tungsten dichloride dioxide [Pmc2$_{1}$, no. 26], (100)-plane biaxial strain: -3%
functional: LDA
remark: without LO-TO splitting
highest phonon wavenumber at q = 0 (without LO–TO splitting): 1108 cm^-1

MgO [F-43m]
functional: PET-MAD-S 1.6 (machine-learned potential)
average lattice thermal conductivity at 300 K: 111.4 W/(m K)
mean phonon thermal conductivity κ$_{ph}$ at 300 K, excluding phonon-isotope scattering: 124.9 W/(m K)
measured: MgO (Fm-3m): thermal conductivity 37.7 W/(m K) (298 K)

Cd$_{2}$Mg$_{2}$S$_{3}$Se [Pmm2, no. 25], external pressure of 3 GPa
functional: r²SCAN
remark: without LO-TO splitting
highest phonon wavenumber at q = 0 (without LO–TO splitting): 389 cm^-1

Mo$_{2}$TiS$_{3}$Se$_{3}$ [P3m1, no. 156]
functional: rVV10
lowest optical phonon frequency at Γ (imaginary shown as negative): 26.38 cm^-1

Ba$_{3}$Mg$_{2}$As$_{4}$ [C2/m, no. 12]
functional: PET-OMAD-S+D3(BJ) (machine-learned potential)
average volume per atom: 27 Å^3/atom

Nb$_{3}$Rh$_{2}$Pt [P4/mmm, no. 123]
functional: LDA
remark: doubtful: it includes the strain energy of another functional's geometry
ΔE$_{f}$: -0.5 eV per atom

YCu6Sb [P4/mmm]
functional: HSE06
calculated energy gap: 0.0 eV

hydrogen [I4/mmm, no. 139], external pressure of 3 GPa
functional: r2SCAN+D3(BJ)
remark: without LO-TO splitting
highest phonon wavenumber at q = 0 (without LO–TO splitting): 4414 cm^-1
measured: H2 (P63/mmc) at ambient pressure: highest zone-centre phonon 4150 cm⁻¹ (coherent Raman spectroscopy of the Q1(0) vibron)

Sr$_{3}$W$_{2}$O$_{9}$ [R$\bar{3}$m, no. 166]
functional: DD-RSH-CAM
calculated smallest valence-to-conduction band gap at the same k-point: 5.285 eV

Sc$_{9}$Hf$_{2}$Zr [Immm, no. 71]
functional: HSE06
calculated energy gap: 0.0 eV

Sr$_{2}$LuWO$_{6}$ [C2/m, no. 12], +6.75% shear deformation between [100] and [010]
functional: AM05
density of states within about 0.2 eV of the Fermi energy: 0.339 states/eV per atom

NbRuRhCu [Pmmm, no. 47]
functional: SCAN
average volume per atom: 14 Å^3/atom

AlB2-type tantalum diboride
functional: AM05
bulk resistivity × MFP, c direction: 5.397 10⁻¹⁶ Ω m²

In$_{2}$AlGaSbAs$_{3}$ [Cm, no. 8]
functional: PET-OMat-S (machine-learned potential)
average volume per atom: 28 Å^3/atom

In2Al2PAs3 [P3m1]
functional: PET-OMAD-S (machine-learned potential)
average lattice thermal conductivity at 300 K: 11.53 W/(m K)
κ$_{L}$ perpendicular to c at 300 K: 13.79 W/(m K)
κ$_{L}$ along the c axis at 300 K: 7.009 W/(m K)
mean phonon thermal conductivity κ$_{ph}$ at 300 K, excluding phonon-isotope scattering: 11.54 W/(m K)

Ta$_{2}$VC [P6$_{3}$/mmc, no. 194]
functional: r²SCAN
density of states within about 0.2 eV of the Fermi energy: 0.975 states/eV per atom

HfZrSnN [P$\bar{6}$m2, no. 187]
functional: r²SCAN
room-temperature resistivity: 20 μΩ-cm

LaIr$_{2}$B$_{2}$C [I4/mmm, no. 139]
functional: LDA
ΔE$_{f}$: -0.6 eV per atom

Zr$_{6}$CN$_{5}$ [P$\bar{3}$1m, no. 162]
functional: PET-MAD-S 1.6 (machine-learned potential)
bulk modulus K: 238 GPa

cesium lead bromide [I4/mcm, no. 140]
functional: r²SCAN
ε(0): 21
measured: CsPbBr3 (Pnma): static permittivity 20.5 (MHz dielectric measurement)

GaBiS [C2/m]
functional: LDA
average volume per atom: 26 Å^3/atom

ordered In$_{0.5}$Ga$_{0.5}$O [C2/c, no. 15]
functional: MACE-MPA-0 (machine-learned potential)
average volume per atom: 18 Å^3/atom

ordered Ti$_{0.5}$Zr$_{0.5}$B$_{2}$ [P6/mmm, no. 191]
functional: mBEEF
density of states within about 0.2 eV of the Fermi energy: 0.128 states/eV per atom

YGa$_{3}$N$_{4}$ [I$\bar{4}$2m, no. 121]
functional: GFN1-xTB (tight binding)
average volume per atom: 11 Å^3/atom

SnPbS$_{2}$ [Pm, no. 6]
functional: mBEEF
calculated energy gap: 0.7 eV
measured: SnPbS2 (Pnma): optical gap 1.05 eV

BaAu$_{5}$Zn [I$\bar{4}$m2, no. 119]
functional: r²SCAN
remark: doubtful
density of states within about 0.2 eV of the Fermi energy: 0.347 states/eV per atom

Ba$_{2}$Se$_{3}$ [Cmc2$_{1}$, no. 36]
functional: SevenNet-l3i5 (machine-learned potential)
ΔE$_{f}$: -1.6 eV per atom

MgNbZnNi [F$\bar{4}$3m, no. 216]
functional: SevenNet-l3i5 (machine-learned potential)
lowest optical phonon frequency at Γ (imaginary shown as negative): -33.03 cm^-1

CuHg$_{2}$BS$_{4}$ [I$\bar{4}$, no. 82]
functional: HSE06
unit-cell parameter a: 5.459 angstrom
c-axis length: 10.37 angstrom
D$_{calc}$: 6.489 g/cm³
average nearest-neighbor distance: 2.145 angstrom
average distance from Hg to its 4 nearest neighbors: 2.568 angstrom

HgRhNiIn [F$\bar{4}$3m, no. 216]
functional: rVV10
density of states within about 0.2 eV of the Fermi energy: 0.675 states/eV per atom
⟨v$_{F}$⟩: 4.338 10⁵ m/s

PbSn4S5 [R-3m]
functional: PBEsol
average volume per atom: 24 Å^3/atom

Ir$_{4}$P$_{4}$Te$_{3}$S [R3, no. 146], (0001)-plane biaxial strain: +3%
functional: PBEsol
lowest optical phonon frequency at Γ (imaginary shown as negative): 92.53 cm^-1